Compound  Symmetry  Theory  Average volume per atom [Å³ per atom]  observed
RbBaBi  P6̄2m  r2SCAN+rVV10  46  -
Co₄NiPt  C2  r²SCAN  12  -
RbYTe2  R-3m  HSE  38  -
Pt2Al  C2/m  GGA-PBE  15  -
sodium orthoniobate (Na₃NbO₄)  C2/m  HSE  12  volume 12.16 Å³/atom (20 K, diffraction)
ordered CdGa₀.₇₅Al₁.₂₅S₄  R3̄m  r2SCANh  20  -
AlNbN₂  P6₃/mmc  r²SCAN  9  -
TiCoH₆  R3̄m  r²SCAN  6  -
FeRuO₃F₂  Cc  r²SCAN  11  -
WSi2N4  P-6m2  r²SCAN  11  -
SrMgScF₇  Cmc2₁  r2SCAN+rVV10  14  -
magnesium chloride (MgCl₂)  P3̄1m  r2SCANh  21  MgCl2 (P-3m1): volume 22.68 Å³/atom (diffraction)
CH3SI  P21  r2SCAN+D4  18  -
ZrNBr  Pmmn  rev-vdW-DF2  22  volume 21.37 Å³/atom (diffraction)
4Hb-tantalum diselenide  -  GGA-PBE  24  volume 21.67 Å³/atom (diffraction)
CoPtS₂Br₂  R3̄m  r2SCAN+rVV10  22  -
TlVHBr2  C2  r2SCAN+U+rVV10  25  -
BaTiWO₆  P6₃22  r²SCAN  15  -
Cs₂Co₂O₅  R3̄m  HSE  20  -
FeCrO₃(PO₄)  P1  r2SCANh  12  -
RbLaS₂  R3̄m  HSE  31  volume 30.54 Å³/atom (293 K, diffraction)
Cs₂PbCdBr₆  Fm3̄m  r2SCAN+rVV10  37  -
rubidium calcium bromide (RbCaBr₃)  Pnma  GGA-PBE  36  -
CuNi₃MnO₅  Cm  r2SCAN+U  10  -
lithium hexafluorogermanate (Li₂GeF₆)  P3̄1m  r²SCAN  10  Li2GeF6 (P321): volume 10.48 Å³/atom (diffraction)
Rb2AgCoCl6  P4/mmm  r2SCAN+U+rVV10  25  -
magnesium thioaluminate (MgAl₂S₄)  I4̄2d  r²SCAN  24  MgAl2S4 (Pnma): volume 19.10 Å³/atom (diffraction)
M'-type yttrium tantalate  -  r2SCANh  12  volume 12.25 Å³/atom (diffraction)
KVBr3  P63/m  r²SCAN  30  -
Zn₂Be₄V₃N₉  P1  r2SCAN+rVV10  9  -
ordered FeCo₂Ge₀.₇₅Si₀.₂₅  Pm3̄m  r²SCAN  11  -
Cs₂PbMgBr₆  Fm3̄m  r2SCAN+rVV10  35  -